First-principles data

Task: estimate the DFT-PBEsol result for Ta2Nb2Se3S3 (space group Pm).
Answer: longitudinal sound speed in the polycrystalline material 4.561 km/s, transverse acoustic velocity vT in polycrystalline form 2.591 km/s and elastic Debye temperature θD 324.9 K

Task: estimate the AM05 result for Ba4O3 (space group P-43m).
Answer: longitudinal sound speed in the polycrystalline material 3.437 km/s, transverse acoustic velocity vT in polycrystalline form 1.550 km/s and elastic Debye temperature θD 166.3 K

Task: estimate the PET-OMat-S (machine-learned potential) result for LiLuNiGe (space group F-43m, cubic).
Answer: longitudinal sound speed in the polycrystalline material 4.350 km/s, transverse acoustic velocity vT in polycrystalline form 2.485 km/s and elastic Debye temperature θD 334.1 K

Q: What does PET-OMat-S (machine-learned potential) give for Cr3Si-type trimolybdenum silicide?
A: The longitudinal sound speed in the polycrystalline material is 6.877 km/s, the transverse acoustic velocity vT in polycrystalline form is 3.876 km/s and the elastic Debye temperature θD is 523.6 K.
In experiments on it, the Debye temperature is 560 K (polycrystal, calorimetric, low-temperature specific heat).

Task: estimate the DFT-PBEsol result for Y3LuSi4 (space group Cm, monoclinic).
Answer: longitudinal sound speed in the polycrystalline material 5.861 km/s, transverse acoustic velocity vT in polycrystalline form 3.551 km/s and elastic Debye temperature θD 425.9 K

Q: What does DFT-PBEsol give for Nb5VIrAu (space group Pmm2, orthorhombic)?
A: The longitudinal sound speed in the polycrystalline material is 5.489 km/s, the transverse acoustic velocity vT in polycrystalline form is 2.841 km/s and the elastic Debye temperature θD is 372.2 K.

Q: What does DFT-PBEsol give for Cu4Al2InGaO8 (space group C2/m, monoclinic)?
A: The longitudinal sound speed in the polycrystalline material is 6.530 km/s, the transverse acoustic velocity vT in polycrystalline form is 3.287 km/s and the elastic Debye temperature θD is 492.3 K.

Q: What does PET-OMAD-S (machine-learned potential) give for In3Ga3N3PAs2 (space group P1, triclinic)?
A: The longitudinal sound speed in the polycrystalline material is 4.638 km/s, the transverse acoustic velocity vT in polycrystalline form is 2.224 km/s and the elastic Debye temperature θD is 281.7 K.